Calculated properties

| formula | symmetry | case | experiment | method | remark | result |
|---|---|---|---|---|---|---|
| orthorhombic titanium bismuth sulfide (TiBi2S6) | Fdd2, no. 43 | - | - | GGA-PBE | - | theoretical direct band gap 1.114 eV |
| rhombohedral SrCN2 | R-3m, no. 166 | - | - | revPBE | doubtful | electronic density of states near the Fermi level (within about 0.2 eV) 0.111 states/eV per atom |
| trigonal SnGeSi | P3m1, no. 156 | - | - | r2SCAN meta-GGA | - | electronic density of states near the Fermi level (within about 0.2 eV) 0.020 states/eV per atom |
| Ni2InBi | Pmn21 | +1.5% biaxial strain in the (010) plane | - | PET-OMAD-S (machine-learned potential) | - | volume per atom 17.1 Å³ per atom |
| fcc Pt | - | - | transverse speed of sound 1.76 km/s, Debye temperature 230 K (moderate-temperature value) | GGA-PBEsol | - | transverse sound velocity v_t of the polycrystalline aggregate 1.723 km s⁻¹; elastic Debye temperature θ_D 235.0 K |
| pyrite-type CdSe2 | Pa-3 | - | - | GGA-PBEsol | without LO-TO splitting | top zone-centre optical mode 264 1/cm |
| monoclinic Ge3Si3N8 | C2, no. 5 | -1% biaxial strain in the (010) plane | - | GGA-PBE | - | unit-cell parameter a 9.339 angstrom; unit cell dimension b 6.757 angstrom; unit cell dimension c 6.554 angstrom; mass density 4.659 g/cm^3; mean nearest-neighbour distance 1.767 angstrom; smallest first-neighbour distance of silicon 1.733 angstrom |
| orthorhombic Hg2Cd2Cl3I5 | Pmm2, no. 25 | +3% biaxial strain in the (001) plane, other dimensions held | - | HSE06@PBE | - | theoretical direct band gap 2.115 eV |
| hexagonal GeO2 | P6222, no. 180 | on the lattice of TiO2 | unstrained GeO2 (P42/mnm): static permittivity 14.5 (single crystal, in the basal plane, infrared reflectance) | GGA-PBEsol | - | static relative permittivity 7.1 |
| rhombohedral Zn5SSe2Te2 | R3m, no. 160 | +1.2% uniaxial strain along [11-20] | - | PBE+D3(BJ) | - | electron effective mass 0.08 m_e |
| Ge6SSe2Te3 | C2 | -1% biaxial strain in the (001) plane | - | GGA-PBE | - | first-shell Ge bond distance (max.) 3.098 angstrom; out-of-plane strain ε_⊥ for the (001) orientation 0.712 % |
| Hf2TiN2O | I4/mmm | - | - | SevenNet-l3i5 (machine-learned potential) | - | lowest zone-centre optic mode frequency (negative when imaginary) 97.86 1/cm |